DFT results

Measurements on GaAl2N3 (alloy, P63mc) find a band gap of 4.87 eV (film, optical transmittance and reflectance). According to DFT (PBE), GaAl<sub>2</sub>N<sub>3</sub> (I4/mmm, tetragonal) (uniaxial strain ∥ [100]: +2%) has a computed smallest direct gap of 3.088 eV.

As measured, unstrained BAs (zinc blende, F-43m) has a smallest direct gap of 4.12 eV (300 K, spectroscopic ellipsometry). At the PBE0@PBE level, zinc-blende BAs (+1.2% isotropic strain within the (110) plane) shows a computed smallest direct gap of 4.473 eV.

According to HSE06@PBE, cubic K<sub>3</sub>Bi (Fm-3m, cubic) (at p = 0.5 GPa) has a computed smallest direct gap of 0.857 eV.

In experiments on In0.5Ga0.5N (alloy, wurtzite, P63mc), the band gap is 1.75 eV (film, 295 K, optical absorption). At the PW91+SOC level, ordered In<sub>0.5</sub>Ga<sub>0.5</sub>N (P-4m2, tetragonal) shows a computed smallest direct gap of 0.369 eV.

Experimentally, CuBr (F-43m) has a band gap of 3.08 eV. At the r2SCAN0 level, CuBr (P6<sub>3</sub>mc, hexagonal) shows a computed smallest direct gap of 3.217 eV.

At the GLLB-SC level, antifluorite Na<sub>2</sub>Te (-2.4% biaxial (001) strain at constant perpendicular cell length) shows a computed smallest direct gap of 4.646 eV.

At the hybrid DFT (HSE06) level, B<sub>6</sub>P (R-3m, rhombohedral) shows a computed smallest direct gap of 3.516 eV.

At the B3LYP level, 2H-GeC (+2% isotropic strain within the (0001) plane) shows a computed smallest direct gap of 4.066 eV.